Computed values

Task: estimate the PET-MAD-S 1.6+D3(BJ) (machine-learned potential) result for HfSe2 (C2/m).
Answer: V/N 25.1 Å3/atom

Q: What does hybrid DFT (HSE06) give for the (001) surface of rock-salt GaN (Fm-3m) (10.7 Å film)?
A: The calculated E_g^dir is 2.694 eV.
When bulk GaN (P63mc) is measured, the band gap is 3.34 eV.

Task: estimate the DFT (PBE) result for the rock-salt lead selenide (110) surface (Fm3̄m) (slab thickness = 17.5 Å).
Answer: calculated E_g 0.68 eV
Measurements on bulk PbSe (Fm-3m) find a band gap of 0.27 eV (powder, diffuse reflectance).

Task: estimate the DFT (PBEsol) result for P_S in a sheet of molybdenum disulfide (MoS₂) (dopant: P, 7.14%).
Answer: electron affinity (EA) 5.90 eV

Q: What does r²SCAN+rVV10 give for Ag₃Cu₂AuIn₂ intermetallic (Pmm2) (remark: doubtful: it includes the strain energy of another functional's geometry)?
A: The Ag₃Cu₃In₂–Ag₃Au₃In₂ mixing energy (Pmm2 endmembers as reference) is -11.67 meV per atom.

Task: estimate the DFT (LDA) result for the (100) surface of copper arsenide (Cu₂As) (P4/nmm) (slab thickness = 9.6 Å).
Answer: density of states within about 0.2 eV of the Fermi energy 0.323 states/eV per atom

Q: What does PET-OMat-S (machine-learned potential) give for neutral Si_Sn in SnSiO₄ (C222₁) (24-site supercell, all Δμ = 0 relative to the elemental phases)?
A: The defect formation energy is -4.41 eV.

Task: estimate the MACE-MPA-0 (machine-learned potential) result for hafnium titanium nitride (HfTi₂N₃) (P3̄m1) (remark: without LO-TO splitting).
Answer: highest phonon wavenumber at q = 0 (without LO–TO splitting) 510 cm^-1

Q: What does DFT (LDA) give for the c-boron phosphide (110) surface (slab thickness = 4.8 Å)?
A: The WF is 5.99 eV.

Q: What does hybrid DFT (HSE06) give for the α-cristobalite-like carbon dioxide (001) surface (P4₁2₁2) (slab thickness = 7.1 Å)?
A: The calculated E_g^dir is 7.683 eV.

Task: estimate the HSE06+D3(BJ) result for the B1 aluminum nitride (001) surface (slab thickness = 4.0 Å).
Answer: electron affinity (EA) 1.53 eV
Measurements on AlN (wurtzite, P63mc) find an electron affinity of 1.9 eV (298 K).

Q: What does DFT (PBE) give for neutral Fᵢ in rock-salt lead telluride (Fm3̄m) (tellurium-rich, 32 atoms/cell)?
A: The defect formation energy is -1.93 eV.

Q: What does DFT (r2SCAN) give for the (001) surface of NiAl₅ intermetallic (P2/m) (slab thickness = 19.7 Å) (remark: doubtful: the cells may differ in a second way, such as a distortion that only some of them made, so their differences needn't come from the stated change)?
A: The surface energy per unit area is 0.89 J m⁻².

Q: What does DFT (r2SCAN) give for B substituting for Si (site 3 of 5) in Sn3Si5 (P3m1) (1 in 20)?
A: The substitutional energy is 0.50 eV.

Task: estimate the DFT (PBE) result for Cd₄Te₂SeS (P4̄2m).
Answer: polycrystalline P-wave velocity 3.353 km/s, S-wave velocity of the polycrystalline material 1.628 km/s and Debye temperature from elastic constants 170.9 K

Task: estimate the DFT (LDA) result for neutral In_Sc in yttrium scandium indium nitride (YSc₂In₂N₅) (R3̄m) (30-atom supercell).
Answer: calculated largest energy gap near the Fermi level 1.597 eV and calculated energy of the lowest unoccupied state relative to the highest occupied state 1.597 eV

Q: What does DFT (PBEsol) give for neutral V_Y in yttrium nitride (YN) (P6₃/mmc) (nitrogen-rich, 48 atoms/cell) (remark: doubtful)?
A: The defect formation energy is 5.60 eV.

Q: What does HSE06@PBE give for ZrSiC₂ (P3m1)?
A: The calculated largest energy gap near the Fermi level is 1.094 eV and the calculated energy of the lowest unoccupied state relative to the highest occupied state is 1.094 eV.

Q: What does DFT (PBEsol) give for a neutral N vacancy (next to 2 Hf and 4 Ti) in HfTiN2 (P4/mmm) (32-atom cell)?
A: The average outward displacement of the defect's nearest neighbors is 0.100 Å and the largest displacement of a host atom is 0.122 Å.

Task: estimate the PBE+D3(BJ) result for the (112̄0) surface of indium gallium phosphide (In₄GaP₅) (R3m) (slab thickness = 6.2 Å).
Answer: electron affinity (EA) 4.66 eV

Q: What does DFT (PBEsol) give for strontium hydride (SrH₂) (Fm3̄m)?
A: The calculated E_g is 0.56 eV.

Q: What does DFT (PBE) give for the body-centered tetragonal zinc oxide (100) surface (slab thickness = 8.3 Å) (remark: doubtful: it includes the strain energy of another functional's geometry)?
A: The surface energy per unit area is 0.61 J m⁻².

Q: What does DFT (PBE) give for the (001) surface of BaNi2As2 (C2/m) (4.0 Å film)?
A: The mean nearest-neighbour distance is 2.462 Å, the film thickness (nucleus to nucleus) is 2.824 Å and the shortest nearest-neighbor distance is 2.290 Å.

Q: What does DFT (PBEsol) give for AlIn5N6 (P31m)?
A: The largest normal-mode wavenumber at the simulation cell's Brillouin-zone center is 655.1 cm^-1 and the AlN–InN mixing energy (P63mc endmembers as reference) is 17.11 meV per atom.